First-principles data

* scandium lead tantalum oxide ScPb2TaO6 [No. 25], Pmm2-ordered, unlike-pair fraction 67%: r2SCAN meta-GGA (remark: doubtful: it includes the strain energy of another functional's geometry) formation enthalpy -2.6 eV per atom
* BiAlO3 [R3m]: DFT (PBEsol) formation enthalpy -2.2 eV per atom
* aluminum chromium carbide Al4Cr3C6 [No. 166]: PET-OMat-S (machine-learned potential) formation enthalpy 0.1 eV per atom
* beta-Si3N4 [P63/m]: DFT (PBEsol) (remark: doubtful: it includes the strain energy of another functional's geometry) formation enthalpy -1.4 eV per atom; vs experiment: formation enthalpy = -828 kJ/mol (powder, 298.15 K, fluorine combustion calorimetry)
* niobium molybdenum selenide NbMo3Se8 [No. 187]: PET-MAD-S 1.6 (machine-learned potential) (remark: doubtful: it includes the strain energy of another functional's geometry) formation enthalpy -0.8 eV per atom
* TiNbCN [No. 123]: SCAN formation enthalpy -1.3 eV per atom
* BaSrHfPbO6 [No. 216]: DFT (PBEsol) formation enthalpy -2.6 eV per atom
* intermetallic Ag2PdSn [No. 6]: DFT-LDA (remark: doubtful: it includes the strain energy of another functional's geometry) formation enthalpy -0.1 eV per atom
* HfSi2O6 [No. 5]: SevenNet-0 (machine-learned potential) formation enthalpy -3.0 eV per atom
* lanthanum iron arsenide LaFe2As2 [No. 154]: DFT (PBE) formation enthalpy -0.6 eV per atom
* cadmium zinc scandium oxide CdZn2Sc2O6 [No. 160]: r2SCAN meta-GGA (remark: doubtful: it includes the strain energy of another functional's geometry) formation enthalpy -2.5 eV per atom
* tungsten aluminum nitride WAlN2 [No. 156]: DFT (PBEsol) (remark: doubtful: it includes the strain energy of another functional's geometry) formation enthalpy -0.7 eV per atom
* K2PdBr3Cl [No. 38]: DFT-LDA (remark: doubtful: it includes the strain energy of another functional's geometry) formation enthalpy -1.4 eV per atom
* MoReS3Se [No. 156]: r²SCAN+rVV10 (remark: doubtful: it includes the strain energy of another functional's geometry) formation enthalpy -0.6 eV per atom
* MgRuO3 [R-3]: MACE-MPA-0 (machine-learned potential) formation enthalpy -1.7 eV per atom
* intermetallic AuCu3Sn4 [No. 10]: DFT (PBEsol) formation enthalpy -0.1 eV per atom
* GaIn6As5Sb2 [No. 160]: DFT (PBEsol) formation enthalpy -0.1 eV per atom
* InGaAl4N6 [P3m1]: DFT-LDA (remark: doubtful: it includes the strain energy of another functional's geometry) formation enthalpy -1.3 eV per atom
* cesium sodium copper sulfide CsNa2CuS2 [No. 99]: DFT (PBEsol) formation enthalpy -0.5 eV per atom
* half-Heusler ScAuSn: PBEsol+SOC formation enthalpy -0.8 eV per atom
* Pb3Si2C3 [No. 156]: DFT-LDA formation enthalpy 0.5 eV per atom
* HfSn3S8 [C2/m]: PBE+D3(BJ) formation enthalpy -0.8 eV per atom
* Sc4InBP6 [No. 156]: PET-OMat-S (machine-learned potential) formation enthalpy -0.5 eV per atom
* VNCl [No. 65]: PET-OMat-S (machine-learned potential) formation enthalpy -0.7 eV per atom
* NbPtSe2Te2 [No. 10]: r²SCAN+rVV10 (remark: doubtful: it includes the strain energy of another functional's geometry) formation enthalpy -0.4 eV per atom
* NbWSe4 [P-3m1]: r²SCAN+D3(BJ) formation enthalpy -0.8 eV per atom
* gallium scandium nitride GaSc7N8 [No. 25]: DFT (PBE) (remark: doubtful: it includes the strain energy of another functional's geometry) formation enthalpy -1.5 eV per atom
* BeSO4 [F-43m]: DFT-LDA formation enthalpy -2.0 eV per atom; vs experiment: BeSO4 (I-4): formation enthalpy = -1196 kJ/mol (298 K)
* titanium molybdenum iridium silicide Ti2MoIrSi4 [No. 6]: DFT (PBE) formation enthalpy -0.5 eV per atom
* sodium tin nitride NaSnN [No. 186]: SevenNet-0 (machine-learned potential) formation enthalpy -0.1 eV per atom
* TaNbO5 [P21/m]: r2SCAN meta-GGA (remark: doubtful: it includes the strain energy of another functional's geometry) formation enthalpy -3.0 eV per atom
* B1 SiC: DFT-LDA (remark: doubtful: it includes the strain energy of another functional's geometry) formation enthalpy 0.4 eV per atom; vs experiment: SiC (phase not stated): formation enthalpy = -65.3 kJ/mol (298 K, marked uncertain)